Simulation summary

Y3C2 [R-3m], +1.6% biaxial strain in the (11-20) plane, other dimensions held / SevenNet-0 (machine-learned potential) / strain energy per atom 4.826 meV atom⁻¹ / mean biaxial stress (tension positive) 2.213 GPa
RhCu$_{4}$Al$_{5}$ [C2/m], +1.5% (010) biaxial strain / PET-OMAD-S (machine-learned potential) / mean atomic volume 14.1 A^3/atom
Ti$_{2}$AlC MAX phase / PET-OMat-S (machine-learned potential) / formation enthalpy -0.74 eV atom⁻¹
Mo$_{2}$As$_{2}$P [Imm2], Imm2 site ordering, fraction of unlike pairs = 30% / revTPSS / density of states N(E) averaged over approximately E$_{F}$ ± 0.4 eV 0.262 states/eV per atom
Si7Ge2Sn5 [R3m], at 2 GPa / GFN1-xTB (tight binding) / mean atomic volume 25.2 A^3/atom
α-calcium hydride / GGA-PBEsol / mean atomic volume 11.4 A^3/atom; vs observed: volume = 12.23 Å³/atom (293 K, diffraction)
Pb3CdSSe3 [Imm2], -1% uniaxial strain along [100] / HSE06 / theoretical direct gap E$_{g}$,dir 1.586 eV / hole effective mass (harmonic mean over directions) 0.220 m_0
CsMg2Pb2As3 [Pmmm] / GGA-PBEsol / mean atomic volume 30.4 A^3/atom
V6MoFe [P4/mmm] / r²SCAN / density of states N(E) averaged over approximately E$_{F}$ ± 0.2 eV 0.979 states/eV per atom
InAl$_{3}$P$_{2}$As$_{2}$ [Cmm2] / HSE06 / theoretical bandgap energy 1.99 eV
CuNiO$_{2}$ [Pmmm], ε_[010] = +0.5%, uniaxial / r²SCAN / cell length a 2.797 Å / unit-cell parameter b 2.885 Å / length of lattice vector c 15.16 Å / crystallographic density D$_{x}$ 6.283 g/cm³ / mean nearest-neighbour distance 1.890 Å / d$_{min}$(Ni–first shell) 1.863 Å
InGa5PSb5 [P3m1] / GGA-PBEsol / bulk modulus B 52 GPa
NiPdAu$_{7}$ [P-31m] / MS1 / theoretical bandgap energy 0.00 eV
Bi$_{3}$SbSTe$_{5}$ [R3m] / PET-OMat-S+D3(BJ) (machine-learned potential) / bulk modulus B 34 GPa
C$_{4}$H$_{12}$Br$_{4}$FeP [F-43m], at 1 GPa / HISS (remark: doubtful) / average electron effective mass 1.89 m_0
LaPd$_{2}$Zn$_{2}$ [I4/mmm] / r²SCAN / bulk modulus B 96 GPa
C$_{18}$H$_{4}$Cl$_{4}$As$_{4}$S$_{4}$ [P-1], ε_[001] = -1.5%, uniaxial / r2SCAN+D4 / mean atomic volume 16.0 A^3/atom
B$_{2}$AsN [P-4m2] / GFN1-xTB (tight binding) / average electron effective mass 0.76 m_0
In$_{2}$ZnSiO$_{4}$ [C2/m] / r²SCAN / density of states N(E) averaged over approximately E$_{F}$ ± 0.2 eV 0.023 states/eV per atom
Sc$_{2}$AuGa$_{3}$ [P3m1] / MN15-L / density of states N(E) averaged over approximately E$_{F}$ ± 0.2 eV 0.261 states/eV per atom
2H delafossite copper aluminum oxide / r2SCAN+D3(BJ) (remark: doubtful) / hole effective mass (harmonic mean over directions) 4.925 m_0; vs observed: CuAlO2 (delafossite 3R, R-3m): hole mass = 0.6 m_e (single crystal, in the basal plane, 300 K, ARPES)
WMoPd$_{4}$ [P4/mmm], +1.5% [001]/[110] shear strain / MVS / density of states N(E) averaged over approximately E$_{F}$ ± 0.2 eV 0.720 states/eV per atom
TaNb3As2P2 [Cm] / r²SCAN / mean atomic volume 16.7 A^3/atom
CsCl-type strontium oxide, at 20 GPa / r2SCANh / theoretical bandgap energy 4.02 eV; vs observed: SrO (Fm-3m) at ambient pressure: band gap = 5.8 eV
CaCdPH [P6$_{3}$mc], +1% (0001) biaxial strain / r2SCAN-L / hole effective mass (harmonic mean over directions) 0.698 m_0 / strain energy per atom 1.270 meV atom⁻¹ / mean biaxial stress (tension positive) 1.127 GPa
WSeBr$_{2}$I$_{2}$ [P1] / r2SCAN+rVV10 / formation enthalpy -0.56 eV atom⁻¹
Mg$_{3}$V$_{2}$Se$_{8}$ [R-3m] / optB86b-vdW (remark: doubtful: the gap is so narrow that the bands may be inverted) / hole effective mass (harmonic mean over directions) 0.393 m_0
Mn2Co3PtNi2 [Pmm2] / MACE-MPA-0 (machine-learned potential) / shear modulus (VRH average) 94.31 GPa / aggregate Young's modulus Y (VRH) 240.5 GPa / VRH Poisson's ratio 0.275 / isotropic aggregate V$_{P}$ 5.459 km/s / polycrystalline transverse sound velocity 3.041 km/s / elastic Debye temperature θ$_{D}$ 438.0 K
Lu$_{3}$O [P6$_{3}$/mcm] / SevenNet-0 (machine-learned potential) / elastic tensor component C$_{44}$ 41.17 GPa / VRH Poisson's ratio 0.373 / isotropic aggregate V$_{P}$ 5.114 km/s / polycrystalline transverse sound velocity 2.304 km/s / elastic Debye temperature θ$_{D}$ 271.5 K
As$_{2}$SeOBr$_{2}$ [Pm] / rVV10 (remark: without LO-TO splitting) / highest-frequency Γ mode without LO–TO splitting 545 1/cm
Sc$_{4}$WMn$_{5}$ [P4/mmm], FM state / rVV10 / theoretical bandgap energy 0.00 eV
SnSb$_{2}$Te$_{4}$ [R-3m], at 3 GPa / r2SCAN+rVV10 / relative volume variation -6.720 %